When Y5SbBi4 (space group Immm) is calculated with DFT-PBEsol (remark: without LO-TO splitting), the highest Γ-point phonon frequency is 164 cm-1.
We ran DFT-r2SCAN on YBS$_{3}$ (space group C2/m) (remark: without LO-TO splitting) and found that its highest Γ-point phonon frequency is 680 cm-1.
When PbWF$_{6}$ (space group Fm$\bar{3}$m) (in the CaWF$_{6}$ lattice) is calculated with DFT-PBEsol (remark: without LO-TO splitting), the highest Γ-point phonon frequency is 724 cm-1.
We ran DFT-r2SCAN on KPbTlBr$_{6}$ (space group P312) (remark: without LO-TO splitting) and found that its highest Γ-point phonon frequency is 144 cm-1.
When CaPtZnAl$_{2}$ (space group I4mm) is calculated with DFT-PBEsol (remark: without LO-TO splitting), the highest Γ-point phonon frequency is 321 cm-1.
When Li$_{2}$GeSSe$_{2}$ (space group Cmc2$_{1}$) is calculated with DFT-r2SCAN (remark: without LO-TO splitting), the highest Γ-point phonon frequency is 353 cm-1.
We ran PET-OMat-S (machine-learned potential) on La$_{3}$Sb$_{2}$Se (space group P$\bar{3}$m1) (remark: without LO-TO splitting) and found that its highest Γ-point phonon frequency is 147 cm-1.
When bcc sulfur hexafluoride (space group Im$\bar{3}$m) (P = 8 GPa) is calculated with r²SCAN+D3(BJ) (remark: without LO-TO splitting), the highest Γ-point phonon frequency is 907 cm-1.
When Y$_{6}$In$_{3}$PN$_{2}$ (space group C2/m) is calculated with DFT-r2SCAN (remark: without LO-TO splitting), the highest Γ-point phonon frequency is 377 cm-1.
When Mo$_{3}$WN$_{2}$ (space group Pmm2) is calculated with DFT-r2SCAN (remark: without LO-TO splitting), the highest Γ-point phonon frequency is 582 cm-1.
We ran PET-OMat-S (machine-learned potential) on Pb3SSe2 (space group C2/m) (remark: without LO-TO splitting) and found that its highest Γ-point phonon frequency is 193 cm-1.
When α-Al$_{4}$SiC$_{4}$ (ε$_{biax}$ = +0.75% in the (0001) plane) is calculated with PET-OMAD-S (machine-learned potential) (remark: without LO-TO splitting), the highest Γ-point phonon frequency is 865 cm-1.
We ran PET-MAD-S 1.6 (machine-learned potential) on NaAgCdGeSe$_{4}$ (space group I$\bar{4}$) (uniaxial strain ∥ [100]: +1%) (remark: without LO-TO splitting) and found that its highest Γ-point phonon frequency is 265 cm-1.
When zinc oxide (space group P3m1) (ε$_{biax}$ = +2.4% in the (0001) plane) is calculated with DFT-HSE06 (remark: without LO-TO splitting), the highest Γ-point phonon frequency is 554 cm-1. In experiments on ZnO (P63mc), the highest zone-centre phonon is 552 cm⁻¹ (the silent B1 mode, at 10 K, by inelastic neutron scattering, on a single crystal).
When rhombohedral β-CuCNS is calculated with DFT-r2SCAN (remark: without LO-TO splitting), the highest Γ-point phonon frequency is 2200 cm-1. Experimentally, it has a highest zone-centre phonon of 2173 cm⁻¹ (3-layer polytype, powder, Raman).
When lithium hexafluorotitanate (space group P$\bar{3}$1m) (+1.12% [0001]/[1$\bar{1}$00] shear strain) is calculated with DFT-r2SCAN (remark: without LO-TO splitting), the highest Γ-point phonon frequency is 605 cm-1.
We ran DFT-HSE06 on Cd$_{3}$Ir$_{2}$Ag (space group P4/mmm) (remark: without LO-TO splitting) and found that its highest Γ-point phonon frequency is 182 cm-1.
When Zr$_{2}$ZnGa$_{5}$ (space group Cmmm) is calculated with DFT-r2SCAN (remark: without LO-TO splitting), the highest Γ-point phonon frequency is 252 cm-1.
When Pd$_{3}$Ga$_{2}$B (space group Pmm2) is calculated with DFT-PBEsol (remark: without LO-TO splitting), the highest Γ-point phonon frequency is 430 cm-1.
We ran DFT-r2SCAN on RbCdTlCl$_{6}$ (space group P312) (in the CsCdTlCl$_{6}$ lattice) (remark: without LO-TO splitting) and found that its highest Γ-point phonon frequency is 239 cm-1.
We ran DFT-PBEsol on TaWTiC$_{3}$ (space group R3) (remark: without LO-TO splitting) and found that its highest Γ-point phonon frequency is 573 cm-1.
When δ′-niobium nitride (space group P6$_{3}$/mmc) (ε = +1.5% along [1$\bar{1}$00], all other strain components zero) is calculated with DFT-HSE06 (remark: without LO-TO splitting), the highest Γ-point phonon frequency is 681 cm-1.
When Cu5Ga (space group Cmmm) (+1% biaxial strain in the (001) plane) is calculated with DFT-HSE06 (remark: without LO-TO splitting), the highest Γ-point phonon frequency is 221 cm-1.
When pyrite-type magnesium peroxide (uniaxial strain ∥ [001]: -3%) is calculated with DFT-PBEsol (remark: without LO-TO splitting), the highest Γ-point phonon frequency is 911 cm-1.